Formula & Space group & Case & Theory & Remark & Result & lab value \\
\hline
monoclinic ordered GaAs₀.₆Sb₀.₄ & No. 5 & - & PBE & - & ΔEf -0.26 eV per atom & - \\
tetragonal Cs₂InBiBrCl₅ & No. 107 & -2.25% uniaxial strain along [001] & PET-OMat-S (machine-learned potential) & - & atomic volume 38.7 Å^3/atom & - \\
ScGe2SbS5 & - & sheet, -2% biaxial strain in its plane & PBE & - & average nearest-neighbor distance 2.626 Å; z_max − z_min of the atomic positions 12.70 Å; smallest first-neighbour distance of scandium 2.479 Å; d_max from Sc to its first coordination shell 2.764 Å & - \\
orthorhombic PdCoGe₂ & No. 25 & - & MACE-MPA-0 (machine-learned potential) & - & lowest zone-center optical phonon frequency (negative if imaginary) 88.33 cm⁻¹ & - \\
trigonal Mg₂ZnO₃ & No. 164 & -1.2% uniaxial strain along [0001] & r²SCAN & - & lowest zone-center optical phonon frequency (negative if imaginary) 147.6 cm⁻¹; average ε∞ 3.449; orientationally averaged refractive index in the long-wavelength limit 1.857; optical birefringence (extraordinary minus ordinary) -0.024 & - \\
SnO2 & C2/c & - & HSE06 & - & computed band gap Eg 2.55 eV & SnO2 (rutile, P42/mnm): band gap 3.8 eV (powder, UV-vis-NIR diffuse reflectance) \\
trigonal Sn₃GeS₄Se₄ & No. 164 & - & GW (G₀W₀@PBE) & - & computed band gap Eg 0.90 eV & - \\
NaLiIr2O4 & P2/m & +2.4% biaxial strain in the (010) plane & PBE & - & E(ε) − E(0) 7.883 meV atom⁻¹; average of the two in-plane principal stresses (tension taken as positive) 4.838 GPa & - \\
GaAlPSb & Pm & - & PET-OMat-S (machine-learned potential) & - & polycrystalline shear modulus in the Voigt-Reuss-Hill approximation 35.31 GPa; E_VRH 88.42 GPa; Voigt-Reuss-Hill Poisson ratio ν_VRH 0.252; Vickers hardness (empirical model) 5.332 GPa; polycrystalline P-wave velocity 5.085 km s⁻¹; transverse wave speed cT in a polycrystalline solid 2.927 km s⁻¹ & - \\
Nb4WSi & P4/mcc & - & PBE & - & crystal density 9.181 g cm⁻³; average nearest-neighbor distance 2.641 Å; lattice constant a 6.372 Å; c-axis length 5.199 Å; mean W-site bond distance (CN = 10) 2.762 Å & - \\
CuAu-type In₀.₅Ga₀.₅P & - & -0.75% uniaxial strain along [110] & GFN1-xTB (tight binding) & - & lowest zone-center optical phonon frequency (negative if imaginary) 68.61 cm⁻¹ & - \\
rhombohedral LiAgTa₂O₆ & No. 146 & - & PBEsol & doubtful & hole conductivity effective mass (directional harmonic mean) 1.845 m₀ & - \\
Al4P3As & I-42m & -1% biaxial strain in the (001) plane & PBEsol & - & static dielectric constant κ 10.7 & - \\
monoclinic MgCd₂ZnTe₄ & No. 6 & at 1.5 GPa & r²SCAN & - & d_max from Zn to its first coordination shell 2.680 Å; ΔV/V -3.284 % & - \\
K2Na3F5 & I4/mmm & - & PET-MAD-S 1.6 (machine-learned potential) & - & bulk modulus B 40 GPa & - \\
rhombohedral Cd₂Hg₃S₃Se₂ & No. 160 & - & PET-OMAD-S (machine-learned potential) & - & ΔEf -0.35 eV per atom & - \\
tetragonal MgLaInO₄ & No. 107 & - & r²SCAN & - & atomic volume 12.6 Å^3/atom & - \\
tetragonal Ba₃SnTi₂O₉ & No. 123 & -0.8% uniaxial strain along [001] & PBE & - & avg. transverse strain εT 0.213 % & - \\
tetragonal NaAgSc₂Te₄ & No. 123 & - & PBE & - & elastic stiffness c33 110.1 GPa; elastic stiffness c44 17.07 GPa; Voigt-Reuss-Hill Poisson ratio ν_VRH 0.301; polycrystalline P-wave velocity 3.825 km s⁻¹; transverse wave speed cT in a polycrystalline solid 2.042 km s⁻¹; elastic Debye temperature θD 226.7 K & - \\
tetragonal ordered Sn₀.₂₅Si₀.₇₅ & No. 115 & - & revPBE & - & computed direct gap Eg,dir 0.532 eV & - \\
rhombohedral Sb₄GaN₅ & No. 160 & - & revPBE+D3(BJ) & - & computed band gap Eg 0.30 eV & - \\
L12 Pt₃Fe & - & - & MACE-MPA-0 (machine-learned potential) & not the ground state & polycrystalline shear modulus in the Voigt-Reuss-Hill approximation 99.54 GPa; E_VRH 263.3 GPa; elastic stiffness c11 346.9 GPa; elastic stiffness c12 198.1 GPa; elastic stiffness c44 121.0 GPa & - \\
monoclinic ordered NiGe₀.₂₅Si₀.₇₅ & No. 6 & +3% biaxial strain in the (001) plane & PBE & - & computed band gap Eg 0.00 eV & - \\
tin(II) oxide (SnO) & - & 2D form, +0.8% biaxial strain in its plane & PBEsol & - & IP 5.47 eV & - \\
K3VF8 & Cmcm & - & r²SCAN & - & maximum local spin moment 0.010 μB & - \\
cadmium thiochromite thiospinel & - & - & PBEsol & - & maximum local spin moment 2.915 μB & ordered moment 3 μB (normal cubic spinel, single crystal, for Cr, 2 K, SQUID magnetometry) \\
monoclinic Ti₂AlN₃ & No. 12 & - & PET-OMat-S (machine-learned potential) & - & atomic volume 9.3 Å^3/atom & - \\
monoclinic cadmium metastannate (CdSnO₃) & No. 12 & - & mBJ & - & computed band gap Eg 2.11 eV & CdSnO3 (perovskite): band gap 3.0 eV \\
orthorhombic ZrSi₂O₆ & No. 21 & on the lattice of GeSi2O6 & HSE06@PBE & - & computed band gap Eg 6.20 eV & - \\
rhombohedral NaDyS₂ & No. 166 & - & PBE & - & crystal density 4.505 g cm⁻³; average nearest-neighbor distance 2.801 Å; lattice constant a 3.989 Å; c-axis length 20.03 Å; mean Na-site bond distance (CN = 6) 2.939 Å & a = 3.978, c = 19.92 Å (α-NaFeO2 type, X-ray diffraction) \\
PtTe2 & P-3m1 & - & vdW-DF2 & doubtful: it relaxed to a cell whose proportions differ from the given one's by over 8% & bulk modulus B 33 GPa & - \\
trigonal ordered In₀.₅Al₀.₅N & No. 156 & on the lattice of GaAlN2 & GW (G₀W₀@PBE) & - & computed band gap Eg 2.61 eV & In0.5Al0.5N (alloy, wurtzite, P63mc): optical gap 2.56 eV (film, sputtered on sapphire, degenerate n-type 10^20-10^21 cm-3, Burstein-Moss shifted) \\